Calculated properties

At the SevenNet-0 (machine-learned potential) level, Li$_{3}$CuF$_{6}$ (P2$_{1}$/c) shows a formation energy of -2.3 eV/atom.
According to DFT-PBE, LuYIr6B4 (lutetium yttrium iridium boride) (No. 191) has a formation energy of -0.7 eV/atom.
At the r2SCAN+rVV10 level, InS (P63/mmc) (started as NiAs type) (remark: doubtful: it includes the strain energy of another functional's geometry) shows a formation energy of -0.5 eV/atom. In the lab, InS (Pnnm) shows a formation enthalpy of -133.9 kJ/mol (298 K).
According to DFT-PBE, Hf$_{6}$AlSiC$_{4}$ (P$\bar{6}$m2) (remark: doubtful: it includes the strain energy of another functional's geometry) has a formation energy of -0.9 eV/atom.
At the r2SCAN+rVV10 level, RuCoNi$_{2}$ (R3m) (remark: doubtful: it includes the strain energy of another functional's geometry) shows a formation energy of 0.2 eV/atom.
At the WC level, CoPt (Pm$\bar{3}$m) shows a formation energy of 0.1 eV/atom. Measurements on CoPt (P4/mmm) find a formation enthalpy of -25 kJ/mol (thermochemical compilation).
At the DFT-PBE level, ZrGeO4 (P-4m2) shows a formation energy of -2.3 eV/atom.
According to DFT-PBEsol, L12 yttrium trialuminide has a formation energy of -0.5 eV/atom. When YAl3 (P63/mmc) is measured, the formation enthalpy is -185.6 kJ/mol (Calvet calorimetry).
At the PET-OMat-S (machine-learned potential) level, rock-salt LuSe (Fm-3m) shows a formation energy of -1.6 eV/atom.
At the PBE+D2 level, GaAlN2 (Cm) (Cm order with 44% unlike pairs) (remark: doubtful: it includes the strain energy of another functional's geometry) shows a formation energy of -1.1 eV/atom.
According to DFT-PBE, ordered ZnSe$_{0.5}$Te$_{0.5}$ (Pm) (Pm order with 56% unlike pairs) (remark: doubtful: it includes the strain energy of another functional's geometry) has a formation energy of -0.6 eV/atom.
At the MACE-MPA-0 (machine-learned potential) level, Mg$_{2}$GeSiO$_{6}$ (R3) shows a formation energy of -2.6 eV/atom.
According to DFT-r2SCAN, Pt3Cu3Al2 (R-3m) (remark: doubtful: it includes the strain energy of another functional's geometry) has a formation energy of -0.4 eV/atom.
At the PW91 level, K$_{2}$YAuCl$_{6}$ (Fm$\bar{3}$m) shows a formation energy of -1.7 eV/atom.
At the MACE-MPA-0 (machine-learned potential) level, Ba$_{3}$ZnP$_{2}$Te (P4/mmm) shows a formation energy of -1.1 eV/atom.
According to DFT-PBEsol, antiperovskite Mn$_{3}$GaC (remark: doubtful: it includes the strain energy of another functional's geometry) has a formation energy of -0.1 eV/atom.